cubic Li2MgGa (Fm-3m) by HSE12s => second-order elastic constant C44 47.48 GPa, Voigt-Reuss-Hill Poisson ratio ν_VRH 0.211
hexagonal WMoS4 (P-6m2), ε_biax = +4.5% in the (0001) plane, all other strains zero by N12-SX => calculated VBM–CBM gap 0.49 eV; vs experiment: unstrained WMoS4 (alloy, P63/mmc): band gap = 1.4 eV (photoluminescence at ambient conditions)
tetragonal Nb2NiAl8 (P4/mmm) by HSEsol => density of states within about 0.4 eV of the Fermi energy 0.397 states/eV per atom
monoclinic NiPt2Au9 (C2/m), under biaxial strain of -1.5% in the (001) plane by PET-OMat-S (machine-learned potential) => volume per atom 16.8 Å3/atom